Computed values

Task: estimate the DFT-LDA result for TiAl (titanium aluminide) (R-3m, #166).
Answer: N(E) within ~0.2 eV of E_F 1.056 states/eV per atom

Q: What does DFT (PBEsol) give for K5CuSb2 (R-3m) (-2.4% biaxial strain in the (0001) plane) (remark: doubtful)?
A: The orientationally averaged effective hole mass (harmonic average) is 1.073 mₑ.

Q: What does CHGNet 0.3.0+D3(BJ) (machine-learned potential) give for K6Si2O7 (P21/c) (+3% biaxial strain in the (100) plane)?
A: The volume is 17.6 Å^3/atom.
In the lab, unstrained K6Si2O7 (P21/c) shows a volume of 17.05 Å³/atom (diffraction).

Task: estimate the MACE-MPA-0 (machine-learned potential) result for LiDySe2 (R-3m).
Answer: volume 23.4 Å^3/atom

Task: estimate the MACE-MPA-0 (machine-learned potential) result for YSc2N3 (Cmcm, #63).
Answer: lowest ω_opt(Γ) (< 0 if imaginary) 91.91 1/cm

Task: estimate the DFT (PBE) result for a 2D slab of VGe2As (isotropic in-plane strain of +0.5%) (remark: doubtful).
Answer: electron work function 4.41 eV

Q: What does PBE+U give for NaCrAs2O7 (P21, #4)?
A: The volume is 13.6 Å^3/atom.

Task: estimate the DFT-LDA result for ordered GaTe0.5Se0.5 (P3m1, #156) (remark: without LO-TO splitting).
Answer: highest optical phonon frequency at Γ 300 1/cm

Task: estimate the PW91 result for Ga3Pb (Pm-3m, #221) (remark: doubtful).
Answer: N(E) within ~0.2 eV of E_F 0.348 states/eV per atom and Fermi-surface average of v_F 12.80 10⁵ m/s

Task: estimate the DFT-LDA result for Ga2O2Se (I4/mmm) (remark: without LO-TO splitting).
Answer: highest optical phonon frequency at Γ 652 1/cm

Task: estimate the PBE0@PBE result for α-gallium phosphate.
Answer: theoretical energy gap 7.07 eV
Experiment gives GaPO4 (P3121) a band gap of 7.1 eV.

Q: What does DFT (PBE) give for Mn6AlSn (P-6m2, #187) (remark: not the ground state)?
A: The volume is 13.1 Å^3/atom.

Task: estimate the PET-MAD-S 1.6 (machine-learned potential) result for Sc2InBN4 (P2/m, #10).
Answer: B_0 107 GPa

Task: estimate the PET-MAD-S 1.6 (machine-learned potential) result for Sn4C9Si3 (P3m1).
Answer: ΔH_f 0.91 eV atom⁻¹

Task: estimate the DFT-LDA result for ScGaSi2O7 (C2, #5) (keeping the ScInSi2O7 lattice) (remark: doubtful).
Answer: orientationally averaged effective hole mass (harmonic average) 2.181 mₑ

Q: What does PET-OMAD-S+D3(BJ) (machine-learned potential) give for ordered AlSe0.5S0.5 (P-6m2, #187) (-2.25% (0001) biaxial strain) (remark: without LO-TO splitting)?
A: The highest optical phonon frequency at Γ is 501 1/cm.

Task: estimate the PBE+U result for KVF6 (potassium hexafluorovanadate(V)) (P42/mcm, #132).
Answer: ΔH_f -3.02 eV atom⁻¹

Q: What does PET-OMat-S (machine-learned potential) give for Cs2PbSnI6 (P4/m) (-3.6% biaxial strain in the (001) plane)?
A: The E(ε) − E(0) is 12.37 meV atom⁻¹ and the average of the two in-plane principal stresses (tension taken as positive) is -1.213 GPa.

Q: What does DFT (PBE) give for Sc6Co16Si7 (Fm-3m, #225)?
A: The max. atomic spin moment m_s is 0.450 μ_B.

Task: estimate the HSEsol result for GaAlAs2 (P3m1) (P3m1 order with 17% unlike pairs).
Answer: theoretical energy gap 1.59 eV

Q: What does DFT-LDA give for Cd3Cu2MgO6 (P4mm)?
A: The theoretical energy gap is 0.00 eV.

Q: What does SevenNet-l3i5 (machine-learned potential) give for ordered PbZr0.5Ti0.5O3 (Amm2, #38) (remark: without LO-TO splitting)?
A: The highest optical phonon frequency at Γ is 776 1/cm.

Q: What does hybrid DFT (HSE06) give for AlLuTa2O8 (P2, #3)?
A: The theoretical energy gap is 5.24 eV.

Task: estimate the revPBE result for HfSi5Ge5C (Cm, #8).
Answer: volume 21.3 Å^3/atom

Task: estimate the DFT (PBE) result for SiO2 (P6222) (-1.5% biaxial strain in the (10-10) plane).
Answer: theoretical minimum direct band gap 6.483 eV
In experiments on unstrained SiO2 (P42/mnm), the optical gap is 8.75 eV (single crystal, 290 K, optical absorption threshold).

Q: What does DFT (PBE) give for hcp gold?
A: The N(E) within ~0.2 eV of E_F is 0.310 states/eV per atom and the Fermi-surface average of v_F is 12.83 10⁵ m/s.

Task: estimate the GFN1-xTB (tight binding) result for GeC (R-3m) (at 4.5 GPa) (remark: doubtful: it relaxed to a cell whose proportions differ from the given one's by over 8%).
Answer: orientationally averaged effective hole mass (harmonic average) 0.863 mₑ

Task: estimate the DFT (PBE) result for ZnSc2TiO6 (R3, #146) (remark: doubtful: it includes the strain energy of another functional's geometry).
Answer: ΔH_f -2.92 eV atom⁻¹

Q: What does PBE+D3(BJ) give for ordered W0.75Mo0.25SSe (Cm, #8) (-0.8% (100) biaxial strain)?
A: The lattice parameter a is 25.67 Å, the cell length b is 3.190 Å, the cell parameter along the c axis is 5.513 Å, the crystal density is 8.188 g/cc, the mean NN distance is 2.440 Å and the shortest bond length from S to its first coordination sphere is 2.392 Å.

Task: estimate the GW (G0W0 from PBE) result for AsI3 (R-3).
Answer: theoretical minimum direct band gap 3.140 eV

Task: estimate the DFT (PBE) result for ZrGeO4 (Cmmm) (at 4.5 GPa).
Answer: theoretical energy gap 1.53 eV

Task: estimate the SevenNet-l3i5 (machine-learned potential) result for Hf3Mo3C4Si2 (P-3m1, #164).
Answer: B_0 210 GPa